Calculations on a neutral Hf-site vacancy in rhombohedral HfSiC2 [R3m] (supercell of 28 atoms) with PBEsol yield a total magnetic moment per cell of 2 Bohr magnetons and a maximum site-projected spin moment of 0.230 Bohr magnetons.

With LDA, we obtain for the (100) surface of ZrNiSi2 [Pmn21] (3.8 Å film) a work function of 4.63 eV.

Calculations on a 2D sheet of monoclinic ZrPtSe2Te2 [Pm] (1 ML) with PBE+D3(BJ) (remark: doubtful) yield an electron affinity (EA) of 4.61 eV.

With PBE, we obtain for a (10-10) thin film of ZnS (roughly 10 Å in thickness, outermost S sites occupied by Se) an electron affinity (EA) of 3.75 eV.

With PBEsol, we obtain for the (1 1 0) facet of tetragonal MnFeNi2 [P4/mmm] (3.7 Å thick film) a calculated bandgap energy of 0.00 eV.

With optB88-vdW, we obtain for the (0 1 0) facet of monoclinic ordered Hf0.5Ti0.5NbC2 [C2/m] (7.9 Å thick film) a work function of 3.98 eV.

With LDA, we obtain for a neutral Ga-on-Te antisite defect in trigonal ordered GaTe0.25Se0.5S0.25 [P3m1] (supercell of 32 atoms) (remark: doubtful: the moment doesn't fit the electron count, so bands are partly filled on this k-mesh) a total magnetic moment per cell of 0.718 Bohr magnetons and a maximum site-projected spin moment of 0.122 Bohr magnetons.

Calculations on a 2D sheet of monoclinic TaSnTe4 [P2/m] (2-layer slab) with PBE+D3(BJ) yield a mean nearest-neighbour (NN) spacing of 2.813 angstrom, a distance between the outermost atomic planes of 9.902 angstrom and a mean layer spacing of 6.386 angstrom.

Calculations on Cd-site In in tetragonal CdP2 [I4122] (1 of 8 replaced) with PBEsol yield an a-axis length of 7.653 angstrom, a lattice parameter c of 4.505 angstrom, a mean distance between the dopant and its 4 nearest neighbours of 2.658 angstrom and a relative change in volume per atom of 1.130 %.

With HSE06, we obtain for the (11-20) facet of ilmenite MgSnO3 (5.3 Å thick film) an electron affinity (EA) of 4.41 eV.

With PET-OMAD-S (machine-learned potential), we obtain for monoclinic ordered Hf0.5Ti0.5N [C2/m] (remark: without LO-TO splitting) an ω_max(Γ) of 632 cm⁻¹.

Calculations on B2 LiAg with PBEsol (remark: doubtful) yield a ⟨v_F⟩ of 8.735 10⁵ m/s.

With r2SCAN, we obtain for NbW3 [Fm-3m] a density of states within about 0.4 eV of the Fermi energy of 0.379 states/eV per atom and an alloy formation energy referenced to the Im-3m phases of niobium and tungsten of -45.89 meV/atom.

With PBEsol, we obtain for a neutral Pt vacancy (4-fold site) in ScTaPt2Ga2 [Pmc21] (24-atom cell) a density of states within about 0.4 eV of the Fermi energy of 0.578 states/eV per atom.

With PBE, we obtain for a neutral Ga-on-Al antisite (site 2 of 2) in InGaAl2O6 [R3] (40-atom cell, from the pure elements) (remark: doubtful: it includes the strain energy of another functional's geometry) an E_form of 2.94 eV.

Calculations on a neutral Al-on-Ga antisite defect in monoclinic GaAl5 [C2/m] (supercell of 36 atoms) with PBE yield a density of states within about 0.4 eV of the Fermi energy of 0.401 states/eV per atom.

Calculations on a neutral Ga-on-Li antisite in Ga3Li [R-3m] (under -1.6% of biaxial strain in the (111) plane, 36-atom cell) with PBE yield a density of states within about 0.4 eV of the Fermi energy of 0.343 states/eV per atom.

Calculations on Ge-site Sb in trigonal GeSi3C3Sn [P3m1] (1 of 4 replaced) with PBE yield a density of states within about 0.4 eV of the Fermi energy of 0.195 states/eV per atom.

With PBE, we obtain for the (11-20) facet of CuPt-ordered In0.5Ga0.5Sb [R3m] (9.1 Å thick film) a mean nearest-neighbour (NN) spacing of 2.731 angstrom, a height difference between the highest and lowest nuclei in the film of 7.750 angstrom and a minimum distance between any two atoms of 2.676 angstrom.

With PET-OMat-S (machine-learned potential), we obtain for B substituting for C in Si5C [I-4m2] (1 in 5) a ΔE_sub of -0.72 eV.

With PBE, we obtain for the (0 0 1) facet of monoclinic ZrS2 [P21/c] (6.2 Å thick film) an IP of 6.53 eV. In the lab, ZrS2 (P-3m1) shows an ionisation energy of 6.9 eV (single crystal, (001) face, photoemission threshold).

Calculations on Ga substituting for Sn in SnSi3 [P3m1] (1 in 9) with r2SCAN yield an a-axis length of 3.995 angstrom, a lattice parameter c of 6.683 angstrom, a mean distance between the dopant and its 4 nearest neighbours of 2.396 angstrom and a relative change in volume per atom of -1.595 %.

Calculations on the (0 1 0) facet of monoclinic ordered Ga0.5Al0.5As0.5Sb0.5 [Cm] (6.3 Å thick film) with PBE yield a mean nearest-neighbour (NN) spacing of 2.528 angstrom, a height difference between the highest and lowest nuclei in the film of 4.902 angstrom and a minimum distance between any two atoms of 2.439 angstrom.

With r²SCAN+rVV10, we obtain for a (10-10) film of La (about 10 Å thick, with Y for the outermost La) a work function of 3.45 eV.

With LDA, we obtain for Al-site Ge in orthorhombic InGaAlAs3 [Pmm2] (1 of 4 replaced) an a-axis length of 4.080 angstrom, a b of 12.31 angstrom, a lattice parameter c of 5.767 angstrom, a mean distance between the dopant and its 4 nearest neighbours of 2.485 angstrom and a relative change in volume per atom of 1.330 %.

With HSE06@PBE, we obtain for Mo-site W in ε-MoO3 (1 of 8 replaced) a calculated largest E_g near the Fermi energy of 3.251 eV and a calculated HOMO-LUMO gap of 3.251 eV. Experiment gives undoped MoO3 (orthorhombic, Pnma) a band gap of 3.03 eV (powder, UV-vis diffuse reflectance).

Calculations on P substituting for O in Si2N2O [Cmc21] (1 in 6) with PBE yield a calculated largest E_g near the Fermi energy of 3.201 eV and a calculated HOMO-LUMO gap of 1.091 eV.

With AM05, we obtain for the (1 1 1) facet of cubic Cu3Ni [Pm-3m] (8.2 Å thick film) a density of states within about 0.2 eV of the Fermi energy of 0.510 states/eV per atom.

With revTPSS, we obtain for Ru8Ge2BP [I4mm] (remark: doubtful: it includes the strain energy of another functional's geometry) an alloy formation enthalpy from the P4mm parent compounds Ru4GeP and Ru4GeB of 7.713 meV/atom.

With SCC-DFTB (tight binding), we obtain for the (1 1 0) facet of Ag (8.5 Å thick film) a density of states within about 0.2 eV of the Fermi energy of 0.364 states/eV per atom.

Calculations on the (1 1 0) facet of zircon-type YVO4 (10.1 Å thick film) with revPBE yield a calculated lowest direct band-gap energy E_dir of 2.828 eV. When bulk YVO4 (I41/amd) is measured, the band gap is 3.7 eV (phosphor host, Eu activated).

With MACE-MPA-0 (machine-learned potential), we obtain for the (0 0 1) facet of cubic MnS2 [Pa-3] (8.2 Å thick film) a surface energy σ of 0.77 J m-2.